- As2MnPtSr (space group F222, No. 22): MACE-MPA-0 (machine-learned potential) θD from the mean sound velocity 202.5 K
- Cu3Au-type Cu3Pd, [110] axis strained uniaxially by -0.75%: HSE06 computed E_gap 0.00 eV; vs expt.: unstrained Cu3Pd (Fm-3m): band gap = 0 eV (a metal, no gap)
- CaCl6InPbTl (space group R3, No. 146): TASK (remark: doubtful) harmonic mean of the directional hole effective masses 5.166 m_e
- Ba3ZrTi2O9 (space group Amm2), at 3 GPa: GW (G0W0 from r2SCAN) computed lowest direct bandgap 3.687 eV
- Bi2SnZn (space group Pmmn, No. 59), [001] axis strained uniaxially by +2%: MACE-MPA-0 (machine-learned potential) ΔE vs. the undeformed cell 0.887 meV/atom, σ (uniaxial, tension positive) 0.522 GPa
- Ge6HfPt6 (space group P6/mmm, No. 191): HSE06 (remark: doubtful: it includes the strain energy of another functional's geometry) enthalpy of formation -0.34 eV/atom
- V9Nb2 (space group C2/m), at 12 GPa: r²SCAN unit cell dimension a 14.09 angstrom, unit cell dimension b 4.190 angstrom, cell length c 4.989 angstrom, theoretical density 7.263 g/cc, mean nearest-neighbour distance 2.540 angstrom, minimum first-shell coordination distance d_min of Nb 2.600 angstrom
- Al4CoFe3 (space group P4/mmm, No. 123), under 2 GPa pressure: PBEsol+DMFT computed E_gap 0.00 eV
- ordered Hg0.75Cd0.25S0.5Se0.5 (space group Cmm2, No. 35): HSE06 computed E_gap 0.45 eV
- CSe2 (carbon diselenide) (space group C2/c, No. 15): r2SCAN+D3(BJ) volume per atom 29.5 Å^3/atom
- Nb3MoSe2Te6 (space group P3m1), -0.5% uniaxial strain along [1-100]: rev-vdW-DF2 volume per atom 24.9 Å^3/atom
- NaCl-type gallium monoarsenide: HSE06 electronic DOS in a window of about ±0.2 eV centered on the Fermi energy 0.466 states/eV per atom, Fermi velocity averaged over the Fermi surface 10.44 10⁵ m/s
- OsHBr2Cl4 (space group C2/m), -1% biaxial strain in the (100) plane: LDA (remark: doubtful: the gap is so narrow that the bands may be crossed or inverted) computed E_gap 0.08 eV
- S2Se2SnV (space group P-3m1, No. 164): r2SCAN+rVV10 (remark: without LO-TO splitting) highest phonon wavenumber at q = 0 (without LO–TO splitting) 372 cm⁻¹
- CoMo2Ru4W (space group C2/m, No. 12), under 5 GPa pressure: r²SCAN unit cell dimension a 7.517 angstrom, unit cell dimension b 7.674 angstrom, cell length c 5.347 angstrom, theoretical density 12.66 g/cc, mean nearest-neighbour distance 2.673 angstrom, minimum first-shell coordination distance d_min of Ru 2.673 angstrom
- AlCoRuW (space group Pmmm, No. 47): r²SCAN frequency of the lowest Γ-point optical mode (negative values denote imaginary frequencies) 133.8 cm⁻¹
- SrCdF4 (space group I41/a): SOGGA computed E_gap 4.29 eV
- C22H24S2 (space group P-1, No. 2): SOGGA (remark: doubtful) conduction-band effective mass 4.55 m_e
- O6Pb2RuTa (space group P4/mmm, No. 123), under 15 GPa pressure: TPSS volume per atom 12.1 Å^3/atom
- WC-type molybdenum monocarbide, -0.75% isotropic strain within the (0001) plane: HISS electronic DOS in a window of about ±0.2 eV centered on the Fermi energy 0.138 states/eV per atom
- AuLaSb2Zn (space group P3m1, No. 156): r²SCAN computed E_gap 0.00 eV
- Cu3In8Ir (space group Pm-3m, No. 221): HSE06 volume per atom 21.3 Å^3/atom
- C7H5P (space group Pc, No. 7): r2SCAN+rVV10 conduction-band effective mass 2.03 m_e
- Ni3PSr4 (space group Pmm2, No. 25): r2SCAN+rVV10 volume per atom 25.3 Å^3/atom
- LaOSe2Te (space group P4/nmm, No. 129), +0.75% isotropic strain within the (001) plane: r²SCAN electronic DOS in a window of about ±0.2 eV centered on the Fermi energy 0.156 states/eV per atom, ΔE vs. the undeformed cell 1.330 meV/atom, mean in-plane normal stress in the tension-positive convention 1.271 GPa
- CsCl-type yttrium monoantimonide: r²SCAN volume per atom 27.5 Å^3/atom; vs expt.: YSb (Fm-3m): volume = 29.28 Å³/atom (diffraction)
- AsAuF4 (space group Pmn21, No. 31): PBEsol electronic DOS in a window of about ±0.4 eV centered on the Fermi energy 0.111 states/eV per atom
- Co3MoPt3Ti (space group P-4m2, No. 115), -0.75% isotropic strain within the (001) plane: r²SCAN computed E_gap 0.00 eV
- GeLa6Pb2 (space group Amm2, No. 38): LDA (remark: doubtful: it includes the strain energy of another functional's geometry) enthalpy of formation -0.56 eV/atom
- FeH3Na (space group P63/mmc, No. 194), 90° magnetic spiral: r²SCAN computed E_gap 0.22 eV
- InRh4Sc2Zn (space group R-3m, No. 166): r2SCAN+rVV10 enthalpy of formation -0.88 eV/atom
- GeRh4TiZn2 (space group P4/mmm, No. 123), P4/mmm ordering, 67% unlike pairs: HISS electronic DOS in a window of about ±0.4 eV centered on the Fermi energy 0.235 states/eV per atom